{"compound": "Cd4HfSnO8", "space_group": "P2/m", "system": "-1% biaxial strain in the (010) plane", "method": "PBE", "volume [Å3/atom]": 13.2}
{"compound": "MoGeSi", "space_group": "I4mm", "method": "PBEsol", "volume [Å3/atom]": 14.1}
{"compound": "Na2LiGa3S3Se3", "space_group": "P31m", "system": "P31m order with 33% unlike pairs", "method": "PBE", "volume [Å3/atom]": 20.0}
{"compound": "TiNbSi4", "space_group": "Amm2", "system": "-3% biaxial strain in the (001) plane", "method": "MACE-MPA-0 (machine-learned potential)", "volume [Å3/atom]": 14.1}
{"compound": "zirconium silicate", "space_group": "F-43m", "method": "SevenNet-0 (machine-learned potential)", "volume [Å3/atom]": 24.0, "lab value": "ZrSiO4 (I41/amd): volume 10.99 Å³/atom (diffraction)"}
{"compound": "AuCuSn2", "space_group": "P-3m1", "system": "-3% uniaxial strain along [1-100]", "method": "PBEsol", "volume [Å3/atom]": 20.2}
{"compound": "DyBi2O4Br", "space_group": "P4/mmm", "method": "SevenNet-l3i5 (machine-learned potential)", "volume [Å3/atom]": 18.0, "lab value": "volume 17.17 Å³/atom (diffraction)"}
{"compound": "pyrochlore bismuth stannate", "space_group": "Fd-3m", "system": "under biaxial strain of +3% in the (001) plane", "method": "PET-OMat-S (machine-learned potential)", "volume [Å3/atom]": 14.6}